Ta$_3$W$_2$ [I4/mmm, No. 139] by DFT-PBEsol -> lowest optical phonon at the zone centre (negative if imaginary) 79.13 cm⁻¹
Sr$_2$CuInO$_3$S [P4/nmm, No. 129], biaxial ε$_∥$ = +0.8%, (001) plane by DFT-PBEsol -> lowest optical phonon at the zone centre (negative if imaginary) -70.96 cm⁻¹
wurtzite GaP [P63mc], +3% biaxial strain in the (11-20) plane by DFT-PBEsol -> lowest optical phonon at the zone centre (negative if imaginary) 78.72 cm⁻¹, mean lattice thermal conductivity at 300 K 71.78 W/(m K), lattice thermal conductivity across the c axis at 300 K 74.54 W/(m K), mean lattice thermal conductivity at 300 K with a single isotope of each element 77.02 W/(m K) [observed: unstrained GaP (F-43m): thermal conductivity 110 W/(m K) (300 K); unstrained GaP (cubic, F-43m): thermal conductivity 75.2 W/(m K) (298 K)]
Ti$_2$WAl$_3$ [R$\bar{3}$m, No. 166] by DFT-PBEsol -> lowest optical phonon at the zone centre (negative if imaginary) 87.16 cm⁻¹, resistivity from phonons at 300 K (in the basal plane) 77.66 μΩ cm, resistivity from phonons at 300 K (along c) 29.12 μΩ cm, electron-phonon coupling constant λ 0.552, electrons' mean free path at 300 K 3.111 nm
B$_2$PSb [P$\bar{4}$m2, No. 115], [110]–[001] shear strain: +3.38% by DFT-PBEsol -> lowest optical phonon at the zone centre (negative if imaginary) 203.2 cm⁻¹, mean lattice thermal conductivity at 300 K 177.7 W/(m K), lattice thermal conductivity across the c axis at 300 K 200.7 W/(m K), lattice thermal conductivity along the c axis at 300 K 131.6 W/(m K), mean lattice thermal conductivity at 300 K with a single isotope of each element 227.9 W/(m K)
CdZn$_3$Se$_3$Te [P3m1, No. 156], uniaxial [11$\bar{2}$0] strain of +0.75% by DFT-PBEsol -> lowest optical phonon at the zone centre (negative if imaginary) 26.71 cm⁻¹
Ga5PBi3Sb [Imm2] by PET-OMat-S (machine-learned potential) -> lowest optical phonon at the zone centre (negative if imaginary) 30.25 cm⁻¹
spinel ZnGa2O4 [Fd-3m], at 1.5 GPa by DFT-PBEsol -> lowest optical phonon at the zone centre (negative if imaginary) 127.1 cm⁻¹, mean lattice thermal conductivity at 300 K 24.46 W/(m K), mean lattice thermal conductivity at 300 K with a single isotope of each element 24.85 W/(m K) [observed: ZnGa2O4 (Fd-3m) at ambient pressure: thermal conductivity 22.1 W/(m K) (single crystal, 295 K, laser flash diffusivity)]